Task: estimate the PBEsol result for MgFeGa in I4mm (remark: not the ground state).
Answer: density of states within about 0.2 eV of the Fermi energy 0.817 states/eV per atom, mean carrier speed at the Fermi energy 1.594 10⁵ m/s, DOS spin polarization near E$_{F}$ -49.94 % and maximum spin magnetic moment on a single atom 0.664 Bohr magnetons

Task: estimate the r2SCAN result for Nb$_{4}$Mo$_{3}$Ru in Pmmm (remark: without LO-TO splitting).
Answer: highest optical phonon frequency at Γ 255 cm-1

Task: estimate the rVV10 result for AgAl in I4$_{1}$/amd (on the lattice of AgIn).
Answer: calculated E$_{g}$ 0.00 eV

Task: estimate the PBEsol+D3(BJ) result for Cs$_{2}$Ca$_{2}$SbBi in P4mm.
Answer: electron band mass 0.20 m₀

Task: estimate the MS-PBEl result for LuNa$_{2}$GaS$_{4}$ in I-4.
Answer: volume 26.9 Å³/atom

Q: What does HSE06+D3(BJ) give for As4S5 in P21/m (at 2 GPa) (remark: without LO-TO splitting)?
A: The highest optical phonon frequency at Γ is 409 cm-1.

Q: What does vdW-DF-cx give for Sc2AuCu in Fm-3m (remark: without LO-TO splitting)?
A: The highest optical phonon frequency at Γ is 238 cm-1.

Q: What does rMGGAC give for Co$_{2}$ZnSn in Fm-3m?
A: The calculated E$_{g}$ is 0.00 eV.

As measured, unstrained InGaZnO4 (R-3m) has a band gap of 3.27 eV (powder, optical gap).
Task: estimate the r2SCAN+D3(BJ) result for InGaZnO$_{4}$ in R3m (-3% biaxial strain in the (0001) plane, other dimensions held).
Answer: calculated smallest direct gap 1.905 eV

Q: What does r2SCAN+rVV10 give for PdAg2I6 in P-31m (remark: doubtful: it includes the strain energy of another functional's geometry)?
A: The enthalpy of formation is -0.42 eV atom⁻¹.

Q: What does PET-MAD-S 1.6 (machine-learned potential) give for SrAl$_{2}$ in I4$_{1}$/amd?
A: The volume is 27.4 Å³/atom.

In the lab, Si (BC8, Ia-3) at ambient pressure shows a band gap of 0.03 eV (direct).
Task: estimate the r2SCAN result for Si-III (at 4.5 GPa).
Answer: calculated E$_{g}$ 0.00 eV